{"compound": "K₃PtH₅", "space_group": "P4/mbm, #127", "method": "r2SCAN meta-GGA", "calculated band gap [eV]": 3.47}
{"compound": "Cu2NiSiO5", "space_group": "C2/m", "method": "r2SCANh", "calculated band gap [eV]": 2.67}
{"compound": "K₂NaSb", "space_group": "Cmcm, #63", "method": "r2SCAN+rVV10", "calculated band gap [eV]": 0.76}
{"compound": "Cu₂InBS₄", "space_group": "I-4, #82", "method": "HSE06 hybrid DFT", "calculated band gap [eV]": 2.44}
{"compound": "HfSn₂F₈", "space_group": "C2/m, #12", "method": "HSE06 hybrid DFT", "calculated band gap [eV]": 5.06}
{"compound": "BaMgFe4O7", "space_group": "Cc", "method": "HSE06 hybrid DFT", "calculated band gap [eV]": 2.17}
{"compound": "Ca₂GeO₄", "space_group": "P-3m1, #164", "method": "r2SCAN meta-GGA", "calculated band gap [eV]": 3.79}
{"compound": "Mg₄Rh₇As₆", "space_group": "Im-3m, #229", "method": "r2SCAN meta-GGA", "calculated band gap [eV]": 0.00}
{"compound": "antiperovskite Rb3AuO", "space_group": "Pm-3m", "method": "HSE06 hybrid DFT", "calculated band gap [eV]": 1.03}
{"compound": "Na₂ZrBr₆", "space_group": "R-3, #148", "method": "HSE06 hybrid DFT", "calculated band gap [eV]": 3.85}
{"compound": "ilmenite-type ZnSnO3", "space_group": "R-3", "method": "DD-r2SCANH with spin-orbit coupling", "calculated band gap [eV]": 4.36, "expt.": "band gap 3.7 eV (powder, optical absorption)"}
{"compound": "ScVO₃", "space_group": "Ibca, #73", "method": "HSE06 hybrid DFT", "calculated band gap [eV]": 2.52}
{"compound": "IrAsTe", "space_group": "P2₁3, #198", "method": "HSE06 hybrid DFT", "calculated band gap [eV]": 1.48}
{"compound": "Gd2Zr2O7", "space_group": "Fd-3m", "method": "HSE06 hybrid DFT", "calculated band gap [eV]": 4.60}
{"compound": "CdIn₂F₄", "space_group": "I4/mmm, #139", "method": "HSE06 hybrid DFT", "calculated band gap [eV]": 1.79}
{"compound": "Tb₂NiB₁₀", "space_group": "Pbam, #55", "method": "HSE06 hybrid DFT", "remark": "4f levels left out", "calculated band gap [eV]": 0.00}
{"compound": "LiMgAs", "space_group": "F-43m, #216", "method": "HSE06 hybrid DFT", "calculated band gap [eV]": 1.94}
{"compound": "BaTh(PO₄)₂", "space_group": "C2/c, #15", "method": "r2SCAN0", "calculated band gap [eV]": 8.77}
{"compound": "AgInSnS₄", "space_group": "Imma, #74", "method": "HSE06 with spin-orbit coupling", "calculated band gap [eV]": 1.45}
{"compound": "AgMgPO₄", "space_group": "Cmcm, #63", "method": "HSE06 hybrid DFT", "calculated band gap [eV]": 3.71}
{"compound": "ordered Ga₀.₂₅Al₀.₇₅As", "space_group": "P-43m, #215", "method": "HSE06 hybrid DFT", "calculated band gap [eV]": 1.90, "expt.": "Ga0.25Al0.75As (alloy, F-43m): band gap 2.0 eV (300 K, indirect, Schottky barrier photoresponse)"}
{"compound": "Li6ZnCl8", "space_group": "Fm-3m", "method": "r2SCAN meta-GGA", "calculated band gap [eV]": 5.13}
{"compound": "SrMn4O8", "space_group": "C2/m", "method": "HSE06 hybrid DFT", "calculated band gap [eV]": 2.60}
{"compound": "MgGa₂HfN₄", "space_group": "I-42m, #121", "method": "HSE06 hybrid DFT", "calculated band gap [eV]": 3.45}